DFT results

crystal, symmetry, observed, functional, enthalpy of formation [eV/atom]
orthorhombic Cu₂ZnSnS₄ (copper zinc tin sulfide), "Aem2, No. 39", "Cu2ZnSnS4 (I-4): formation enthalpy = -468 kJ/mol (at 298 K, by reaction calorimetry from simple sulphides)", DFT-PBEsol, -0.42